DFT results

formula, symmetry, case, method, result, experimental value
InGaAsSb, "Pmm2, no. 25", at 2 GPa, vdW-DF-cx, D(E) averaged from about 0.2 eV below to about 0.2 eV above EF 0.383 states/eV per atom, -
L12 AlNi3, -, -, DFT (r2SCAN), D(E) averaged from about 0.2 eV below to about 0.2 eV above EF 0.578 states/eV per atom; average electron speed at the Fermi level 3.167 10⁵ m/s; spin polarization ratio near the Fermi energy -62.70 %; largest atomic spin magnetic moment 0.332 Bohr magnetons, "ordered moment = 0.075 μB (cubic Cu3Au type (L1_2), for Ni, magnetisation)"
TiOHCl, "Pmm2, no. 25", -, DFT (LDA), D(E) averaged from about 0.2 eV below to about 0.2 eV above EF 0.575 states/eV per atom; average electron speed at the Fermi level 1.701 10⁵ m/s; spin polarization ratio near the Fermi energy -6.62 %; largest atomic spin magnetic moment 0.757 Bohr magnetons, -
SnRuAs2, "R3m, no. 160", at 0.5 GPa, DFT-PBEsol, D(E) averaged from about 0.2 eV below to about 0.2 eV above EF 0.594 states/eV per atom; average electron speed at the Fermi level 4.768 10⁵ m/s, -